hybrid DFT (HSE06) gives bromine at the tellurium position (Br(Te)) in a sheet of MoSTe (substituted fraction x = 1/12) a theoretical largest energy gap near the Fermi level of 1.037 eV and a largest on-site spin moment of 0.196 μ_B.
DFT (PBEsol) predicts that a neutral N vacancy (site 5 of 8) in SnGe2Si3N8 (Pm) (28-atom cell) has a theoretical largest energy gap near the Fermi level of 0.750 eV and a theoretical HOMO-LUMO energy gap ΔEHL of 0.000 eV.
r²SCAN+rVV10 predicts that indium aluminum antimonide (InAlSb2) (R3m, No. 160) has a theoretical largest energy gap near the Fermi level of 0.921 eV and a theoretical HOMO-LUMO energy gap ΔEHL of 0.921 eV.
r²SCAN+D3(BJ) gives barium hafnium zirconium oxide (Ba2HfZrO6) (P4/mmm, No. 123) a theoretical largest energy gap near the Fermi level of 3.854 eV and a theoretical HOMO-LUMO energy gap ΔEHL of 3.854 eV.
HSE06@PBE predicts that a neutral vacant selenium site (Va(Se)) (3-fold site) in a sheet of Sb2Se3 (35-atom supercell) has a theoretical largest energy gap near the Fermi level of 0.641 eV and a theoretical HOMO-LUMO energy gap ΔEHL of 0.641 eV.
In experiments on undoped GaP (zincblende, F-43m), the band gap is 2.25 eV (indirect). hybrid DFT (HSE06) predicts that a neutral vacant gallium site (Va(Ga)) in gallium phosphide (GaP) (32-atom supercell) (remark: doubtful: the moment doesn't fit the electron count, so bands are partly filled on this k-mesh) has a theoretical largest energy gap near the Fermi level of 1.704 eV, a theoretical HOMO-LUMO energy gap ΔEHL of 0.000 eV, a net magnetic moment of the simulation cell (spin only) of 0.750 μ_B and a largest on-site spin moment of 0.092 μ_B.
HSEsol predicts that Ge3N4 (I-43d, No. 220) has a theoretical largest energy gap near the Fermi level of 3.439 eV and a theoretical HOMO-LUMO energy gap ΔEHL of 3.439 eV.
HSE06@PBE predicts that Ga2Al2P3As (Amm2, No. 38) has a theoretical largest energy gap near the Fermi level of 2.007 eV and a theoretical HOMO-LUMO energy gap ΔEHL of 2.007 eV.
As measured, Al2O3 (R-3c) has a band gap of 9.0 eV (sapphire, 300 K). PBE0@PBE predicts that corundum (Al2O3) has a theoretical largest energy gap near the Fermi level of 8.403 eV and a theoretical HOMO-LUMO energy gap ΔEHL of 8.403 eV.
SCAN gives manganese sulfide (MnS) (R-3m, No. 166) a theoretical largest energy gap near the Fermi level of 1.649 eV and a theoretical HOMO-LUMO energy gap ΔEHL of 1.649 eV.
When Mo0.5W0.5Se2 (monolayer, P63/mmc) is measured, the optical gap is 1.57 eV (monolayer, 300 K, photoluminescence). PBE+D3(BJ) predicts that WMoSe4 (P-6m2) (under -1.6% of biaxial strain in the (0001) plane) has a theoretical largest energy gap near the Fermi level of 0.809 eV and a theoretical HOMO-LUMO energy gap ΔEHL of 0.809 eV.
Experiment gives undoped TlPbI3 (Cmcm) a band gap of 2.25 eV (single crystal). DFT (PBEsol) predicts that bismuth at the lead position (Bi(Pb)) in thallium lead iodide (TlPbI3) (Cmcm, No. 63) (substituted fraction x = 1/6) has a theoretical largest energy gap near the Fermi level of 1.723 eV and a theoretical HOMO-LUMO energy gap ΔEHL of 0.000 eV.
Experiment gives undoped La2O3 (P-3m1) a band gap of 6.0 eV. DFT (r2SCAN) gives fluorine at the oxygen position (F(O)) (4-fold site) in A-type La2O3 (substituted fraction x = 1/18) a theoretical largest energy gap near the Fermi level of 4.254 eV and a theoretical HOMO-LUMO energy gap ΔEHL of 0.000 eV.
DFT (PBEsol) gives sulfur at the nitrogen position (S(N)) (site 6 of 8) in GeSi5N8 (Pm, No. 6) (substituted fraction x = 1/16) a theoretical largest energy gap near the Fermi level of 2.405 eV and a theoretical HOMO-LUMO energy gap ΔEHL of 0.000 eV.
As measured, Cu2HgGeS4 (high-temperature orthorhombic, Pmn21) has a band gap of 1.6 eV. r²SCAN0 predicts that stannite Cu2HgGeS4 has a theoretical largest energy gap near the Fermi level of 1.950 eV and a theoretical HOMO-LUMO energy gap ΔEHL of 1.950 eV.
Measurements on undoped HfS2 (1T octahedral layered, P-3m1) find a band gap of 1.96 eV. PBE+D3(BJ) predicts that Cl substituting for S in 1T-HfS2 (P-3m1) (5.56% Cl) has a theoretical largest energy gap near the Fermi level of 1.015 eV and a theoretical HOMO-LUMO energy gap ΔEHL of 0.000 eV.
In experiments on CdZn3O4 (alloy, P63mc), the band gap is 2.46 eV (film, near-band-edge luminescence). DFT (PBEsol) predicts that magnesium at the zinc position (Mg(Zn)) (site 1 of 3) in cadmium zinc oxide (CdZn3O4) (Pm, No. 6) (substituted fraction x = 1/12) has a theoretical largest energy gap near the Fermi level of 0.401 eV and a theoretical HOMO-LUMO energy gap ΔEHL of 0.401 eV.
Measurements on CdAl2S4 (tetragonal, I-4) find a band gap of 4.2 eV (approximate). DFT (r2SCAN) gives spinel CdAl2S4 a theoretical largest energy gap near the Fermi level of 3.005 eV and a theoretical HOMO-LUMO energy gap ΔEHL of 3.005 eV.
optB88-vdW predicts that FeSbO4 (Cmmm, No. 65) has a theoretical largest energy gap near the Fermi level of 0.268 eV and a theoretical HOMO-LUMO energy gap ΔEHL of 0.268 eV.
DFT (LDA) predicts that a two-dimensional crystal of BiSbTe3 has a theoretical largest energy gap near the Fermi level of 0.775 eV and a theoretical HOMO-LUMO energy gap ΔEHL of 0.775 eV.
PBE+D3(BJ) predicts that a neutral Mg interstitial in MgZnSSe (P3m1) (36-atom cell) has a theoretical largest energy gap near the Fermi level of 1.035 eV and a theoretical HOMO-LUMO energy gap ΔEHL of 0.029 eV.
PBEsol+D3 predicts that silicon at the aluminum position (Si(Al)) (site 1 of 5) in gallium aluminum antimonide (GaAl5Sb6) (P3m1, No. 156) (substituted fraction x = 1/15) has a theoretical largest energy gap near the Fermi level of 0.471 eV and a theoretical HOMO-LUMO energy gap ΔEHL of 0.000 eV.
hybrid DFT (HSE06) gives MgS (P63mc) a theoretical largest energy gap near the Fermi level of 4.528 eV and a theoretical HOMO-LUMO energy gap ΔEHL of 4.528 eV.
r²SCAN0 gives nitrogen at the oxygen position (N(O)) (site 3 of 4) in tungsten molybdenum oxide (WMoO6) (Cmm2, No. 35) (4.17% N substitution) (remark: doubtful) a theoretical largest energy gap near the Fermi level of 2.404 eV.